Calculated properties

PdAuAl4, slab model of the (101) surface, around 14 Å thick, {111} surface in the parent cubic setting by HISS (remark: doubtful) -> DOS within ~0.2 eV of E_F 0.371 states/eV per atom
V2GaC MAX phase, Li_{Ga}, 1-in-8 replacement by HSE06 hybrid DFT -> substitutional energy 1.1 eV
PdAuSnSb, slab model of the (11-20) surface, approximately 8 Å thick, with Si on the outermost Sn sites by DFT (PBEsol) -> average nearest-neighbor distance ⟨d_NN⟩ 2.493 Å, separation of the outermost nuclei along the surface normal 6.827 Å, nearest-neighbor distance between a substituted site and the rest of the film 2.316 Å
Y3ScPt4Ag4 (Cm, no. 8) by DFT (PBEsol) -> DOS within ~0.4 eV of E_F 0.488 states/eV per atom, E_mix (ref. YPtAg and ScPtAg, both Cmcm) 10.30 meV/atom
Ta5Sn, (010) film, about 14 Å thick ({110} on the underlying cubic axes), with V for the outermost Ta by DFT (PBEsol) (remark: doubtful) -> DOS within ~0.2 eV of E_F 1.180 states/eV per atom, spin polarisation of the electronic states near the Fermi level -10.05 %, maximum site-projected spin moment 1.528 μ_B
HfFe4Ge2 (P42/mnm, no. 136) by DFT (PBEsol) -> DOS within ~0.4 eV of E_F 0.918 states/eV per atom, spin polarisation of the electronic states near the Fermi level 1.09 %, maximum site-projected spin moment 1.000 μ_B
Sn2GeSi3N8 (Cm), S substituting for N (site 1 of 6), 1 in 16 by WC (remark: doubtful: it includes the strain energy of another functional's geometry) -> substitutional energy 2.1 eV
Ti3W3Al2 (R32), (10-10) surface, 6.1 Å film by HSE06 hybrid DFT (remark: doubtful: it includes the strain energy of another functional's geometry) -> surface energy σ 2.5 J m⁻²
Hf2S3Te (C2/m, no. 12), freestanding sheet, 2L by HISS+SOC (remark: doubtful: this k-mesh is coarse for a metal) -> ionization potential (IP) 5.5 eV
V6AlGe (Pm-3), neutral V-on-Ge antisite, 32-atom cell, from the pure elements by r2SCAN meta-GGA -> ΔE_f 1.3 eV
ScOsGe (P-62m, no. 189), Si_{Ge} (next to 6 Os and 3 Sc), 1-in-9 replacement by HSE06 hybrid DFT -> substitutional energy -1.3 eV
In3Ga3Al2Sb8 (Cm, no. 8), V_{Ga}^× (site 1 of 3), 48-atom supercell, referenced to the pure elements by PET-MAD-S 1.6 (machine-learned potential) -> ΔE_f 2.2 eV
LaNi2In (P63/mmc, no. 194), Y_{La}, 1-in-8 replacement by r2SCAN meta-GGA -> DOS within ~0.4 eV of E_F 0.661 states/eV per atom
MnRu2Sn (Fm-3m), (110) surface, 4.3 Å film by PBEsol+DMFT (remark: not the ground state) -> max. long-lived d moment (PM state) 3.802 μ_B, largest instantaneous d-shell magnetic moment 3.928 μ_B
MnPt5P (P4/mmm, no. 123) by HISS -> maximum site-projected spin moment 4.526 μ_B; vs experiment: ordered moment 3.051 μB (for Mn, 9 K, powder neutron diffraction)
YNbSn (P4/nmm, no. 129), Y_{i}^×, 24-atom host supercell by DFT (PBEsol) -> DOS within ~0.4 eV of E_F 0.711 states/eV per atom